Calculated properties

When C15 NbCr2 [Fd-3m] (+1% biaxial strain in the (001) plane) is calculated with GGA-PBE, the D_calc is 7.770 g cm⁻³, the mean nearest-neighbour distance is 2.584 angstrom, the shortest Cr nearest-neighbour distance is 2.450 angstrom, the largest Cr–ligand distance in the first coordination shell is 2.478 angstrom and the strain perpendicular to the (001) plane is -1.300 %. When unstrained NbCr2 (Fd-3m) is measured, the density is 7.7 g/cm³. When Cs3MgBr5 [I4/mcm, #140] is calculated with SevenNet-0 (machine-learned potential), the bulk modulus B is 8 GPa. We ran HSE06@PBE on CaPbHf2O6 [P4/mmm, #123] and found that its calculated bandgap is 4.47 eV. We ran PET-MAD-S 1.6 (machine-learned potential) on Ge4TeSe3 [R3m, #160] (under uniaxial strain of +1.2% in the [0001] direction) (remark: doubtful: it relaxed to a cell whose proportions differ from the given one's by over 8%) and found that its strain energy Es is 0.174 meV per atom and its uniaxial stress (tension positive) is 0.127 GPa. We ran PBE+U on CuVTiO4 [C2/m, #12] and found that its ΔHf is -2.49 eV/atom. We ran GGA-PBEsol on Hf2Ti3N5 [R-3m, #166] (under uniaxial strain of +0.8% in the [0001] direction) and found that its average lateral strain is -0.225 %. We ran GGA-PBEsol on HgAl2Te4 [I-4] (on the lattice of HgGa2Te4) and found that its mean nearest-neighbour distance is 2.658 angstrom and its mean Al-site bond distance (CN = 4) is 2.634 angstrom. When A15 Mo3Ga (under an applied pressure of 4.5 GPa) is calculated with PET-OMAD-S (machine-learned potential), the volume is 14.5 Å³/atom. Experimentally, Mo3Ga (Pm-3n) at ambient pressure has a volume of 15.05 Å³/atom (2 K, diffraction). We ran GGA-PBEsol on ThPd2Si2 [I4/mmm, #139] (+2.4% isotropic strain within the (001) plane) and found that its calculated bandgap is 0.00 eV. We ran PBE+D3(BJ) on rubidium fluoride (RbF) [P63/mmc, #194] (remark: doubtful: it includes the strain energy of another functional's geometry) and found that its energy difference ΔE with respect to the Pm-3m phase is -17.47 meV per atom. When Al4AsP3 [P-43m, #215] (+1.5% equibiaxial strain in (111), other strain components zero) is calculated with MACE-MPA-0 (machine-learned potential) (remark: without LO-TO splitting), the highest optical phonon frequency at Γ is 388 cm^-1. We ran r²SCAN on InAlP2 [P3m1, #156] and found that its c13 is 39.57 GPa, its c33 is 165.1 GPa, its c44 is 33.77 GPa, its ν_VRH is 0.276, its HV (empirical estimate) is 6.228 GPa and its polycrystalline longitudinal sound velocity is 6.019 km/s.